Experiment gives Cu2O (cuprite, Pn-3m) a band gap of 2.17 eV. r2SCAN+U+rVV10 predicts that Cu<sub>2</sub>O (Cccm) has a theoretical band gap of 1.0 eV.
r²SCAN gives PdPt<sub>5</sub> (C2/m) a volume of 15 Å³ per atom.